Compound & Symmetry & Case & Functional & Remark & Result & experiment \\
\hline
hafnium gallium antimonide (Hf₃Ga₂Sb) & Pbcm, #57 & - & r2SCAN meta-GGA & - & formation energy per atom -0.62 eV per atom & - \\
lead zirconium titanium oxide (Pb₃ZrTi₂O₉) & Pmm2, #25 & Sb replacing Ti & the study of a defect (r2SCAN, against HSE06's band edges) & - & E_f(defect) at E_F = (E_V + E_C)/2 for the most favorable chemical potentials 0.21 eV & - \\
cadmium gallium tin arsenide (CdGa₂SnAs₄) & I4̄2m, #121 & - & the study of doping limits (r2SCAN+rVV10, against HSE06's band edges) & - & n-type Fermi-level limit below E_C -0.18 eV; p-type dopability limit above the valence band edge 0.15 eV; max(n-type doping limit below CBM, p-type doping limit above VBM) 0.15 eV & - \\
CsCl-type scandium antimonide & - & - & r2SCAN meta-GGA & - & mean atomic volume 23.7 Å3/atom & ScSb (Fm-3m): volume = 25.05 Å³/atom (diffraction) \\
tungsten ruthenium phosphide (WRuP) & Pnma, #62 & - & r2SCAN meta-GGA & - & B_0 300 GPa & - \\
HfTa2N & P4/nmm & dilute Bi solute & DFT-LDA & - & enthalpy of dissolution per Bi atom 1.42 eV; bismuth solution energy E_sol at saturation 1.44 eV; ΔV per Bi atom 5.4 Å^3 & - \\
BaRuB & P4/nmm & - & r2SCAN meta-GGA & - & formation energy per atom -0.31 eV per atom & - \\
strontium zirconium titanium oxide (Sr₃ZrTi₂O₉) & C2/m, #12 & - & HSE06 hybrid DFT & - & mean atomic volume 12.5 Å3/atom & - \\
Mn-Pt-Ga-Sn compound MnPt₈Ga₇Sn₈ & F4̄3m, #216 & - & r2SCAN meta-GGA & - & density 10.57 g cm⁻³; signed distance to the hull of all other phases (positive above) 2 meV/atom; cohesive energy E_c 4.48 eV per atom; total density of states (TDOS) at E_F 0.36 per eV per atom & - \\
Y-Pd-Al compound YPd₅Al₂ & I4/mmm, #139 & - & r2SCAN meta-GGA & - & magnetic moment per atom 0.00 μ_B/atom & - \\
Ta-Mn-Ni compound TaMn₃Ni₁₂ & P4/mmm, #123 & - & r2SCAN meta-GGA & - & B_0 196 GPa & - \\
zirconium triselenide & P2₁/m, #11 & - & r2SCAN+D4 & - & magnetic moment per atom 0.00 μ_B/atom & - \\
alpha-silver orthovanadate & - & - & r2SCAN+rVV10 & - & mean atomic volume 14.1 Å3/atom & volume = 14.55 Å³/atom (153 K, diffraction) \\
ZnSbO₂Cl & P2₁/m, #11 & - & r2SCAN meta-GGA & - & electronic dielectric permittivity ε_el (r2SCAN meta-GGA) 4.49 & - \\
manganese cobalt germanide (Mn₆Co₅Ge) & P3m1, #156 & - & r2SCAN meta-GGA & - & density 8.07 g cm⁻³; signed distance to the hull of all other phases (positive above) 49 meV/atom; cohesive energy E_c 4.09 eV per atom; total density of states (TDOS) at E_F 0.33 per eV per atom & - \\
nickel(II) tungstate(010) & P2/c, #13 & - & r2SCAN+rVV10 & - & semi-local DFT electron affinity (EA) 4.28 eV; IE (semilocal DFT) 6.41 eV & - \\
lithium silver titanium fluoride (LiAgTiF₆) & P3̄1c, #163 & (101̄0) surface plane & r2SCAN+rVV10 & about 0.7 eV more on a face of like energy & semi-local DFT electron affinity (EA) 3.65 eV; IE (semilocal DFT) 6.11 eV & - \\
Hg₂Ge₂As₃P & C2, #5 & - & r2SCAN+rVV10 & - & shear modulus 33 GPa; Young's modulus of elasticity 84 GPa & - \\
thallium sulfide (Tl₇S₅) & C2/m, #12 & - & r2SCAN meta-GGA & - & magnetic moment per atom 0.00 μ_B/atom & - \\
calcium nickel boride (CaNi₅B₂) & Immm, #71 & - & r2SCAN meta-GGA & - & density 6.65 g cm⁻³; signed distance to the hull of all other phases (positive above) 36 meV/atom; cohesive energy E_c 5.01 eV per atom; total density of states (TDOS) at E_F 0.41 per eV per atom & - \\
zinc-blende BeS & F-43m & P on S's site & r2SCAN, against HSE06's band edges & - & acceptor ionisation energy (E_A − E_V) 1.61 eV; ionization energy of the deepest defect level, measured from the nearer band edge 1.61 eV & - \\
orthorhombic VCaO₃ & - & - & r2SCAN+U & - & calculated min. direct gap 0.49 eV & - \\
Ga₂GeS(103) & I4̄2d, #122 & - & r2SCAN meta-GGA & - & surface energy γ 0.77 J/m² & - \\
thallium magnesium chloride (Tl₂MgCl₈) & C2/m, #12 & - & r2SCAN+rVV10 & - & formation energy per atom -1.27 eV per atom & - \\